Simulation summary

hexagonal SnAgTi6 (space group P-6m2) / r²SCAN+SOC (remark: doubtful: the average over energy may be far from the value at the Fermi level itself, and can even change the other way) / average DOS within approximately ±0.2 eV of the Fermi level: 1.116 states/eV per atom
cubic GaCe3N (space group Pm-3m) / MACE-MPA-0 (machine-learned potential) / polycrystalline longitudinal sound velocity: 3.894 km s⁻¹ / polycrystalline shear wave velocity: 2.074 km s⁻¹ / Debye temperature derived from elastic moduli: 244.2 K
trigonal MoHfSe3Te (space group P3m1) / vdW-DF-cx / average DOS within approximately ±0.2 eV of the Fermi level: 0.364 states/eV per atom
tetragonal MgCl2 (space group P42/mnm) / HSE06 / calculated energy gap: 6.08 eV [experimental value: MgCl2 (R-3m): band gap = 7.5 eV (estimated from Cl K X-ray emission and absorption spectra)]
CdZn4Te4S (space group I-4) / LDA / compression modulus: 57 GPa
BaCrF6 (space group R-3m) / CHGNet 0.3.0 (machine-learned potential) / cell volume per atom: 14.9 Å³ per atom [experimental value: volume = 13.83 Å³/atom (diffraction)]
In5P2Sb3 (space group I-4m2) / HSEsol / effective mass of electrons: 0.03 mₑ
orthorhombic PdNb2Si2 (space group Immm) / MS1 / cell volume per atom: 15.1 Å³ per atom
monoclinic ordered KLu2Ta0.5Nb0.5O6 (space group Cm) / BEEF-vdW (remark: doubtful) / directional harmonic mean hole mass ⟨1/m_h*⟩⁻¹: 2.214 mₑ
monoclinic Y2LaCs3S6 (space group Cm) / PBEsol / heat of formation: -1.90 eV atom⁻¹
tetragonal Ga3ZnLu (space group I4mm) / r2SCAN / calculated energy gap: 0.00 eV
monoclinic InGeBi (space group Cm) / PBEsol / heat of formation: 0.15 eV atom⁻¹
monoclinic CdZn5MgS7 (space group Cm) / PBEsol / directional harmonic mean hole mass ⟨1/m_h*⟩⁻¹: 0.449 mₑ / Hill-averaged shear modulus G_H: 28.36 GPa / VRH-averaged elastic modulus E: 75.22 GPa / VRH Poisson's ratio: 0.326 / polycrystalline longitudinal sound velocity: 5.237 km s⁻¹
rhombohedral ordered CdSe0.6Te0.4 (space group R3m), -0.75% uniaxial strain along [0001] / HSE06 / mean strain normal to the load axis: 0.219 %
orthorhombic HgNa2SiS2Se2 (space group Fmm2) / r2SCAN / effective mass of electrons: 0.22 mₑ
trigonal CuAgF6 (space group P312), +2.4% shear strain between [11-20] and [1-100] / HSE06 / largest local magnetic moment (spin contribution): 1.250 μ_B / ΔE vs. the undeformed cell: 0.673 meV/atom / shear stress τ: 0.786 GPa